First-principles data

cubic ordered InP$_{0.75}$Sb$_{0.25}$ in No. 215 by GFN1-xTB (tight binding) -> incompressibility 62 GPa
BaBiSbO6 in P312, on the lattice of BaBiAsO6 by MN12-SX -> theoretical min. direct gap 4.024 eV
tetragonal ordered AlP$_{0.5}$As$_{0.5}$ in No. 115 by PBEsol on HSE06 bands+SOC (remark: doubtful) -> hole mobility along the c axis at 300 K 145.0 cm2/V·s
cubic Zr-Ir-Co-Al compound ZrIrCoAl in No. 216, ε$_{biax}$ = +1.2% in the (001) plane by SCAN -> electronic density of states near the Fermi level (within about 0.2 eV) 0.244 states/eV per atom, avg. Fermi velocity v$_{F}$ 5.211 10⁵ m/s, spin polarisation in the vicinity of the Fermi level 99.77 %, highest spin magnetic moment among all atomic sites 1.400 μB
Fr2CsAuF6 in Fm-3m by LAK (remark: doubtful: it includes the strain energy of another functional's geometry) -> ΔE$_{f}$ -2.26 eV/atom
orthorhombic Pt-Pd-Hg compound Pt$_{2}$Pd$_{2}$Hg in No. 71 by HSE06 -> theoretical energy band gap 0.00 eV
rhombohedral C$_{3}$H$_{12}$GaN in No. 160 by vdW-DF2 -> cell volume per atom 9.7 Å3/atom [measured: volume 9.78 Å³/atom (150 K, diffraction)]
orthorhombic Sc$_{2}$HfZrTi$_{4}$Sb$_{4}$ in No. 38 by HSE06 -> ΔE$_{f}$ -0.75 eV/atom
TaPt2Ni in I-4m2 by HSE06 -> electronic density of states near the Fermi level (within about 0.2 eV) 0.251 states/eV per atom, avg. Fermi velocity v$_{F}$ 6.907 10⁵ m/s
Li2HgCl3I in P1 by r²SCAN -> m$_{e}$* 0.58 m_0
monoclinic lanthanum scandium zirconium phosphide La$_{2}$ScZrP$_{4}$ in No. 10 by PBEsol -> bulk resistivity at room temperature 19.5 μΩ-cm
MoHfSe₃Te in P3m1, trigonal by r2SCAN+rVV10 -> mass density 7.358 g/cm3, ⟨d$_{NN}$⟩ 2.640 Å, lattice parameter a 3.547 Å, c 13.24 Å, mean bond length between the Hf site and its 6 nearest neighbours 2.656 Å
Mg3Zn2O5 in I4/mmm, +1.8% shear strain between [001] and [100] by r²SCAN -> ⟨d$_{NN}$⟩ 2.099 Å, shortest O–X distance (X in the first shell) 2.081 Å, distance from oxygen to the furthest atom in its first coordination sphere 2.155 Å
tetragonal W-Ag-Pt-Ni compound WAgPtNi in No. 119, using the WRhPtNi cell parameters by optB86b-vdW -> electronic density of states near the Fermi level (within about 0.2 eV) 0.870 states/eV per atom, avg. Fermi velocity v$_{F}$ 2.537 10⁵ m/s, highest spin magnetic moment among all atomic sites 0.000 μB
monoclinic Cd$_{4}$Al$_{2}$PNO$_{4}$ in No. 8 by MACE-MPA-0 (machine-learned potential) -> cell volume per atom 15.7 Å3/atom
monoclinic W$_{3}$Te$_{5}$Se in No. 8 by r²SCAN (remark: doubtful: it includes the strain energy of another functional's geometry) -> ΔE$_{f}$ -0.15 eV/atom